DFT results

With PBEsol, we obtain for Mg$_{2}$PN$_{3}$ (Cmc2$_{1}$, No. 36) (+2% (100) biaxial strain) an atomic volume of 11.1 Å3/atom. Experimentally, unstrained Mg2PN3 (Cmc21) has a volume of 10.87 Å³/atom (diffraction).
Calculations on Ba$_{4}$Se$_{3}$Te (I4/mmm, No. 139) (+0.5% axial strain in the [110] direction) with r²SCAN yield a lowest zone-centre optic mode frequency (negative when imaginary) of 48.93 cm-1, a direction-averaged optical dielectric constant of 4.903 and a polarization-averaged long-wavelength refractive index of 2.214.
Calculations on Mo$_{2}$Nb (Fmmm, No. 69) with PET-OMAD-S (machine-learned potential) yield a formation energy of -0.05 eV/atom.
Calculations on AlGa$_{2}$N$_{3}$ (P3m1, No. 156) (+1% axial strain in the [0001] direction) with PBEsol on HSE06 bands+SOC yield a directionally averaged electron mobility at 300 K of 1492 cm2/V·s, an electron mobility along the stress direction at 300 K of 1550 cm2/V·s, a mean electron mobility transverse to the applied stress at 300 K of 1463 cm2/V·s, a Tr(μ$_{h}$)/3 at T = 300 K of 64.97 cm2/V·s, a 300 K mobility of holes in the loading direction of 14.80 cm2/V·s and a mean transverse hole mobility μ$_{h}$ (⊥ loading axis, T = 300 K) of 90.06 cm2/V·s.